Computed values

Cu2CdSnTe4 (space group I-42m, tetragonal), palladium substitutional on copper (Pd_Cu), 1 out of 8
functional: PBE
remark: doubtful
total spin moment per cell: 0.000 μ_B
maximum atom-resolved spin moment: 0.000 μ_B

silicon carbide (space group P63/mmc, hexagonal)
functional: PBE
volume per atom: 8.5 Å^3/atom
lab value: SiC (R3m): volume = 10.33 Å³/atom (diffraction)

TaNb3N4O4 (space group Cm, monoclinic)
functional: HSE06@PBE
calculated Eg: 3.01 eV

(11-20) Pb2SSe surface (space group R-3m, rhombohedral), film thickness 6.4 Å
functional: LDA
E_vac − EF: 4.62 eV

InGa2Al2SbAs4 (space group Cm)
functional: LDA
electron effective mass m*: 0.05 mₑ

pyrite-type palladium diselenide
functional: r²SCAN
E_form: -0.29 eV atom⁻¹

CoNiGeSi (space group P4mm, tetragonal)
functional: LDA
remark: without LO-TO splitting
top zone-centre optical mode: 383 cm-1

Mo6C5 (space group C2/m)
functional: r²SCAN
smallest interatomic separation: 1.976 Å

Bi2InSbS6 (space group Cm, monoclinic), nanosheet, 2-layer-thick film
functional: vdW-DF-cx
remark: doubtful
valence band maximum below the vacuum level: 6.32 eV

InGa3Se4 (space group P3m1, trigonal), zinc substitutional on gallium (Zn_Ga) (site 2 of 3), 1 out of 12
functional: LDA
calculated energy separation between the highest filled and lowest empty states: 0.000 eV

(11-20) In3Al2P4As surface (space group R3m, rhombohedral), film thickness 8.1 Å
functional: LDA
E_surf: 0.78 J m⁻²

SnSSe (space group P3m1), neutral Se-on-Sn antisite (site 1 of 2), 24-atom cell, from the pure elements
functional: optB88-vdW
remark: doubtful: it includes the strain energy of another functional's geometry
ΔEf: 1.75 eV